Calculated properties

Crystal; Symmetry; System; Method; Remark; Result; observed
CeHfO4; C2/c; -; HSE03; -; theoretical Eg (direct) 3.365 eV; -
Ti8C5; R-3m; at 8 GPa; PBE; -; "lattice parameter along the a axis 6.054 Å; c-axis length 14.62 Å; calculated density 4.755 g cm⁻³; average nearest-neighbor distance ⟨dNN⟩ 2.095 Å; d_min(Ti–first shell) 2.086 Å; first-shell Ti bond distance (max.) 2.135 Å"; Ti8C5 (trigonal ordered, R-3m) at ambient pressure: a = 6.115, c = 14.9 Å
I2 Nb1 O1; -; 2D sheet; AM05; doubtful; EA 4.33 eV; -
sillimanite (Al2SiO5); -; -; rigid-ion Morse (force field); -; average volume per atom 10.0 A^3/atom; volume 10.35 Å³/atom (diffraction)
Ga5AlN6; Cm; +3% biaxial strain in the (001) plane; PBE; -; "first-shell Al bond distance (max.) 1.960 Å; out-of-plane strain ε⊥ for the (001) orientation -2.082 %"; -
CdPb3O4; P4mm; -; PBE+D3(BJ); -; average volume per atom 19.0 A^3/atom; -
Mo1 Se4 Sn1; P-6m2, No. 187; -; rVV10; -; enthalpy of formation -0.22 eV/atom; -
Cs1 Mo2 O8 V1; P-3m1, No. 164; 8 GPa; r2SCAN; -; net spin moment 0.17 μB/atom; -
Nb3 O8 W1; Immm, No. 71; 20 GPa; PBEsol; -; N(E) within ~0.4 eV of EF 0.424 states/eV per atom; -
rutile MnO2; -; -0.5% (100) biaxial strain; PBE; -; "N(E) within ~0.2 eV of EF 0.189 states/eV per atom; largest atomic spin magnetic moment 2.501 μ_B; strain energy 0.253 meV per atom; direction-averaged in-plane stress σip (positive for tension) -0.816 GPa"; unstrained MnO2 (P42/mnm): ordered moment 2.34 μB (for Mn)
Al; -; -; PBEsol; -; average volume per atom 16.1 A^3/atom; volume 16.60 Å³/atom (diffraction)
C3 Ge1 Si4; P-43m, No. 215; +1% (001) biaxial strain; PBEsol; -; "strain energy 1.966 meV per atom; direction-averaged in-plane stress σip (positive for tension) 2.829 GPa"; -
Au2 Sc1; I4/mmm, No. 139; -; vdW-DF; -; average volume per atom 19.4 A^3/atom; -
Mo1 Ni1 S6 Sr2; Fm-3m, No. 225; -; PBEsol; -; average volume per atom 19.9 A^3/atom; -
O2 W1; P21/c, No. 14; -; PET-MAD-S 1.6 (machine-learned potential); -; average volume per atom 9.8 A^3/atom; volume 11.09 Å³/atom (diffraction)
LiBiGe2P4; I-4; -; PBE; -; "calculated density 4.266 g cm⁻³; average nearest-neighbor distance ⟨dNN⟩ 2.440 Å; lattice parameter along the a axis 6.123 Å; c-axis length 10.07 Å; average of the 4 shortest interatomic distances from the Li site 2.532 Å"; -
Co1 Fe1 Nb2 S2; Pm, No. 6; lattice fixed to that of Nb2CoAlS2; PBE; -; "N(E) within ~0.2 eV of EF 0.857 states/eV per atom; spin polarization near EF -11.75 %; largest atomic spin magnetic moment 2.505 μ_B"; -
N2 Sr1 Zr1; R-3m, No. 166; -0.8% (0001) biaxial strain; BLYP; -; softest optical mode frequency at q = 0 (negative if unstable) 38.83 cm-1; -
Al2 Ga1 In1 O6; P-6m2, No. 187; -; MACE-MPA-0+D3(BJ) (machine-learned potential); -; average volume per atom 11.0 A^3/atom; -
TiNbN2; P4/mmm; on the lattice of HfTiN2; PBE; -; N(E) within ~0.4 eV of EF 0.506 states/eV per atom; -
Ta5NbRu6; C2/m; at 2 GPa; PBEsol; -; theoretical VBM–CBM gap 0.00 eV; -
B1 P1; P63/mmc, No. 194; -; r2SCAN+rVV10; -; average volume per atom 16.1 A^3/atom; B1 P1 (F-43m): volume 11.68 Å³/atom (diffraction)
HfWN2; P-6m2; -; PBE; -; "N(E) within ~0.2 eV of EF 0.174 states/eV per atom; average band velocity magnitude at EF 2.661 10⁵ m/s"; -
F3 P1 Y2; Cmmm, No. 65; 4 GPa; r2SCAN; -; average volume per atom 22.5 A^3/atom; -
Al1 Sb1; -; -; PET-OMat-S+D3(BJ) (machine-learned potential); -; average volume per atom 29.1 A^3/atom; volume 28.86 Å³/atom (diffraction)
Cu2 Ga1 In1 O4; P-3m1, No. 164; uniaxial [0001] strain of +1.5%, laterally clamped; HSE06+D3(BJ); -; theoretical VBM–CBM gap 1.75 eV; -
Br3 I3 Sc2; R3, No. 146; -; r2SCAN+D3(BJ); -; "relative permittivity εr (electronic contribution, averaged over directions) 4.507; zero-frequency electronic refractive index (directional average) 2.123; ne − no -0.221"; -
Mg1 O3 Zn2; P63mc, No. 186; -; rigid-ion Morse (force field); -; average volume per atom 11.8 A^3/atom; -
AuIn2Sb2; Aea2; -; MACE-MPA-0 (machine-learned potential); -; average volume per atom 26.2 A^3/atom; -
Ga3 Mg2 Mn1; Cmcm, No. 63; -; PBE; -; average volume per atom 16.9 A^3/atom; -
Cu1 In2 Ni3; P-6m2, No. 187; 6 GPa; PBE; -; N(E) within ~0.2 eV of EF 0.500 states/eV per atom; -
trigonal Te; P3121, No. 152; +1% (0001) biaxial strain; PBEsol; without LO-TO splitting; top zone-centre optical mode 127 cm-1; unstrained Te (P3121): highest zone-centre phonon 141.2 cm⁻¹ (powder, Raman)